Computed values

Compound; Space group; System; Functional; Remark; Top optical phonon [cm-1]; experiment
trigonal Al3N2P; P3m1; -; hybrid DFT (HSE06); without LO-TO splitting; 746; -
cubic NNi8; Fm-3m; -; DFT (r2SCAN); without LO-TO splitting; 572; -
tetragonal CCo2RuSc; P4/mmm; -1% (001) biaxial strain; hybrid DFT (HSE06); "doubtful; without LO-TO splitting"; 630; -
Ga5NAs4; R3m; -; PET-OMAD-S (machine-learned potential); without LO-TO splitting; 569; -
chalcopyrite BCuSe2; I-42d; -4.5% (100) biaxial strain; DFT (r2SCAN); without LO-TO splitting; 619; -
trigonal Cl6CsMoNa; P312; -; SevenNet-0 (machine-learned potential); "doubtful: it relaxed to a cell whose proportions differ from the given one's by over 8%; without LO-TO splitting"; 279; -
zinc blende HgTe; -; -; DFT (PBEsol); without LO-TO splitting; 109; HgTe (zinc blende, F-43m): highest zone-centre phonon 116 cm⁻¹ (film, 1.5 K, resonant Raman scattering)
tetragonal ordered Hf0.5Ti0.5NiGe2; P4mm; under 10 GPa pressure; DFT (PBEsol); without LO-TO splitting; 302; -
tetragonal MgN4Sc2Si; I-42m; keeping the MgGa2SiN4 lattice; DFT (r2SCAN); without LO-TO splitting; 886; -
orthorhombic Al2Ir2NiZnZr3; Amm2; -; MACE-MPA-0 (machine-learned potential); without LO-TO splitting; 278; -
tetragonal MgO; I4/m; -; r2SCAN+D3(BJ); without LO-TO splitting; 692; MgO (rocksalt, Fm-3m): highest zone-centre phonon 401 cm⁻¹ (powder, IR absorption)
MgAl2B6; P6/mmm; -; hybrid DFT (HSE06); without LO-TO splitting; 1006; -
Mo3V; Cmcm; -; DFT (PBEsol); without LO-TO splitting; 300; -
Nb2VRh; P4/mmm; -; optPBE-vdW; without LO-TO splitting; 266; -
monoclinic AgCOP; P21/m; -; HSE06+D3; without LO-TO splitting; 2025; -
rhombohedral CaCd2Te4Zn; R3m; -; DFT (PBEsol); without LO-TO splitting; 223; -